With r²SCAN+rVV10, we obtain for monoclinic GeIr₂Se₅ (space group P2/m) a volume of 21.3 Å³/atom.
Calculations on orthorhombic BaCa₂IrO₅ (space group Immm) with DFT-r2SCAN yield a volume of 13.9 Å³/atom.
With r²SCAN+rVV10, we obtain for tetragonal Rb₂KSbS₄ (space group I-42m) a volume of 30.3 Å³/atom.
Calculations on Pd2V2O7 (space group C2/c) with DFT-r2SCAN yield a volume of 15.9 Å³/atom.
With DFT-r2SCAN, we obtain for monoclinic lithium trifluoroberyllate (space group C2/c) a volume of 9.1 Å³/atom.
Calculations on MgTi4 (space group Immm) with DFT-r2SCAN yield a volume of 18.4 Å³/atom.
With DFT-r2SCAN, we obtain for tetragonal Ba₄LaIn₅ (space group P4/mmm) a volume of 37.2 Å³/atom.
Calculations on rhombohedral La₂PtS (space group R-3m) with r²SCAN+rVV10 yield a volume of 26.8 Å³/atom.
With DFT-r2SCAN, we obtain for IrGa2Al (space group Cmcm) a volume of 15.9 Å³/atom.
Calculations on tetragonal TiVW₆ (space group P4/mmm) with DFT-r2SCAN yield a volume of 15.5 Å³/atom.
With DFT-r2SCAN, we obtain for tetragonal SrPd₂SnBi (space group P4/nmm) a volume of 24.2 Å³/atom.
Calculations on tetragonal Pd₅SbP (space group P4/mmm) with DFT-r2SCAN yield a volume of 15.8 Å³/atom.
With DFT-r2SCAN, we obtain for monoclinic ordered Ba₂.₅Ca₀.₅Au₂ (space group C2/m) a volume of 41.7 Å³/atom.
Calculations on cubic K₂LiCdF₆ (space group Fm-3m) with DFT-r2SCAN yield a volume of 14.0 Å³/atom.
Calculations on Ti2PtP2 (space group P63/mmc) with DFT-r2SCAN yield a volume of 15.8 Å³/atom.
With r²SCAN+rVV10, we obtain for orthorhombic C₇H₈S₃ (space group P2₁2₁2₁) a volume of 11.1 Å³/atom.
Calculations on orthorhombic TbFe₂Al₁₀ (space group Cmcm) with DFT-r2SCAN yield a volume of 15.4 Å³/atom.
Calculations on cubic MgGa₁₂ (space group Im-3) with DFT-r2SCAN yield a volume of 18.1 Å³/atom.
Calculations on monoclinic Y₆ScAl₂ (space group C2/m) with DFT-r2SCAN yield a volume of 28.0 Å³/atom.
With DFT-r2SCAN, we obtain for triclinic CsH₃P₂O₇·H₂O (space group P-1) a volume of 12.3 Å³/atom. Experiment gives CsH3P2O7·H2O (P-1) a volume of 12.22 Å³/atom (diffraction).
With DFT-r2SCAN, we obtain for YNi4P3 (space group P4/mmm) a volume of 13.1 Å³/atom.
Calculations on orthorhombic LaFe₂Ga (space group Pmma) with DFT-r2SCAN yield a volume of 18.8 Å³/atom.
With r²SCAN+rVV10, we obtain for C12H18Cl4N2 (space group P-1) a volume of 10.3 Å³/atom.
Calculations on trigonal Cs₃Ag₂VCl₉ (space group P-3m1) with r²SCAN+U+rVV10 yield a volume of 26.8 Å³/atom.